{"compound": "VNb3Al8Li4N16", "space_group": "P2_1", "method": "r2SCAN meta-GGA", "density [g/cm³]": 3.69, "cohesive energy [eV/atom]": 5.56}
{"compound": "monoclinic Lu2O3", "space_group": "C2/m", "method": "r2SCAN meta-GGA", "volume [Å³/atom]": 12.8, "measured": "Lu2O3 (I213): volume = 13.94 Å³/atom (diffraction)"}